First-principles data

HSE06@PBE run on ordered GaP0.25As0.75 (P3m1) finished: theoretical bandgap = 1.2 eV [expt.: GaP0.25As0.75 (alloy, F-43m): band gap = 1.72 eV (film, photoluminescence)]
DFT-PBEsol run on Mo3 Pd1 (Pm-3m) finished: lowest q = 0 optical phonon frequency ν_opt (minus sign if imaginary) = 164.9 cm-1